Q: What does GGA-PBEsol give for a (110) slab of tetragonal CsKF2 (P4/mmm) (film thickness 5.7 Å)?
A: The theoretical Eg^dir is 4.422 eV.

Q: What does HSE06@PBE give for a (10-10) slab of rhombohedral SiGe (R-3m) (6.9 Å film with H-terminated surfaces)?
A: The theoretical Eg^dir is 2.190 eV.

Task: estimate the LDA result for a (0001) slab of rhombohedral antimony (film thickness 3.7 Å).
Answer: theoretical Eg^dir 0.910 eV

Task: estimate the GGA-PBEsol result for the (11-20) surface of TiSi3C4 (P3m1) (7.8 Å film).
Answer: theoretical Eg^dir 0.825 eV

Q: What does r²SCAN give for a (11-20)-oriented film of CdZnS2 (≈8-Å-thick layer with the outermost S substituted by Te, indices in the ordered crystal's lattice basis)?
A: The theoretical Eg^dir is 2.667 eV.

Task: estimate the PBEsol+D3 result for Ga2AlPAs2 (Imm2).
Answer: theoretical Eg^dir 1.348 eV

In experiments on bulk SnO2 (P42/mnm), the band gap is 3.6 eV (300 K, optical).
Task: estimate the revPBE result for a (100) slab of rutile tin dioxide (film thickness 7.2 Å).
Answer: theoretical Eg^dir 1.750 eV

Experiment gives bulk GeBiSbTe4 (trigonal, R-3m) a band gap of 0.2 eV.
Task: estimate the B3LYP result for a sheet of GeBiSbTe4 (R3m) (1 layer).
Answer: theoretical Eg^dir 1.219 eV